First-principles data

Task: estimate the r2SCAN meta-GGA result for CaO (P6<sub>3</sub>/mmc, no. 194) (300 K).
Answer: phonon thermal conductivity along the a axis 32 W/m·K, lattice contribution to the b-axis thermal conductivity 32 W/m·K and c-axis phonon thermal conductivity k<sub>ph</sub> 64 W/m·K
In the lab, CaO (Fm-3m) shows a thermal conductivity of 14 W/(m K) (ceramic, pore-free) and a thermal conductivity of 30 W/(m K) (300 K).